Computed values

SrPbHf2O6 (P4/mmm, #123) was studied in r²SCAN, where its theoretical band gap equals 3.71 eV.
A nanosheet of Sc2Te3 was studied in HSE, where its EA equals 4.47 eV.
Within r²SCAN, SbBPAs (R3m) is found to have a mean atomic volume of 18.9 Å^3/atom.
Within MACE-MPA-0 (machine-learned potential), ZrHfN2 (P-6m2, #187) is found to have a polycrystalline shear modulus in the Voigt-Reuss-Hill approximation of 150.2 GPa, a Young's modulus (Voigt–Reuss–Hill average) of 375.1 GPa, a second-order elastic constant C11 of 462.8 GPa, a second-order elastic constant C12 of 138.9 GPa, a second-order elastic constant C13 of 131.9 GPa and a second-order elastic constant C33 of 507.3 GPa.
MgZnO2 (P3m1, #156) was studied in LDA, where its mean atomic volume equals 11.5 Å^3/atom.
LiNbO3 (P4mm, #99) was studied in AM05, where its theoretical E_g^dir equals 2.621 eV. Experiment gives LiNbO3 (R3c) a smallest direct gap of 4.0 eV (single crystal, 298 K, direct transition).
Within GGA-PBEsol, InAl2Sb3 (P3m1) (at 1.5 GPa) is found to have a length of lattice vector a of 4.402 angstrom, a unit cell dimension c of 10.78 angstrom, a calculated density of 4.901 g/cc, a mean NN distance of 2.666 angstrom, a shortest In–neighbor distance in the first coordination shell of 2.747 angstrom and a distance from In to its farthest first-shell neighbor of 2.788 angstrom.
Within r2SCAN+D3(BJ), Se3Cl2 (P21/c, #14) (remark: doubtful) is found to have an electron effective mass m* of 0.95 m₀.
CoNiCu (I4mm, #107) was studied in GGA-PBEsol, where its net spin moment equals 0.75 μ_B/atom.
NaCl-type LaS was studied in GGA-PBE, where its density of states within about 0.2 eV of the Fermi energy equals 0.464 states/eV per atom and its mean Fermi velocity ⟨v_F⟩ equals 8.665 10⁵ m/s.
Within r2SCANh+SOC, ThO2 (Fm-3m, #225) ((001) in-plane biaxial strain of -2%) is found to have a theoretical band gap of 5.78 eV. In the lab, unstrained ThO2 (fluorite (cubic), Fm-3m) shows a band gap of 5.4 eV (single crystal, spectroscopic ellipsometry).
CdHgZnSe3 (P3m1, #156) was studied in Stillinger-Weber (force field), where its B_0 equals 57 GPa.
trigonal Te (P3121) was studied in MS2, where its B_0 equals 24 GPa. In the lab, it shows a bulk modulus of 23 GPa (measurement temperature between 1 and 300 K).
Within HSE06@PBE, Zn2SSe (R3m) is found to have a theoretical band gap of 2.60 eV.
Within r²SCAN, Ba2BiTaO6 (P4/mmm, #123) (in the unit cell of Sr2BiTaO6) is found to have a density of states within about 0.2 eV of the Fermi energy of 0.092 states/eV per atom.
Within LDA, CuWS4 (P-1, #2) is found to have a density of states within about 0.4 eV of the Fermi energy of 0.413 states/eV per atom.
Within GGA-PBE, ScInO3 (R3c, #161) ((0001) in-plane biaxial strain of -4.5%) is found to have a mean atomic volume of 12.0 Å^3/atom.
Within r²SCAN, Hf2ZrSiO8 (P2) is found to have a theoretical band gap of 4.20 eV.
Within GGA-PBEsol, CoAl (Pm-3m, #221) (in the unit cell of RuAl) is found to have a density of states within about 0.2 eV of the Fermi energy of 0.584 states/eV per atom, a mean Fermi velocity ⟨v_F⟩ of 2.716 10⁵ m/s and a max. atomic spin moment m_s of 0.000 Bohr magnetons.
Within GW (G0W0 from PBE), CdZnSSe (Pmm2) is found to have a theoretical band gap of 1.63 eV. Measurements on Cd0.5Zn0.5S0.5Se0.5 (wurtzite, P63mc) find a band gap of 2.45 eV (film, 300 K, optical transmission).
Ir3CoAl6 (P3m1) was studied in PET-OMat-S (machine-learned potential) (remark: without LO-TO splitting), where its highest Γ-point phonon frequency equals 399 cm⁻¹.
Within GGA-PBE, YSc2N3 (P-3m1) (-0.8% biaxial strain in the (0001) plane) is found to have a lowest zone-center optical phonon frequency (negative if imaginary) of 145.9 cm⁻¹.
Within GFN1-xTB (tight binding), lonsdaleite-type Sn (remark: without LO-TO splitting) is found to have a highest Γ-point phonon frequency of 224 cm⁻¹. In experiments on Sn (beta-Sn, body-centred tetragonal, I41/amd), the highest zone-centre phonon is 125.1 cm⁻¹ (300 K, Raman scattering).
Within MACE-MPA-0 (machine-learned potential), TaRu2Co (P4/mmm, #123) is found to have a B_0 of 271 GPa.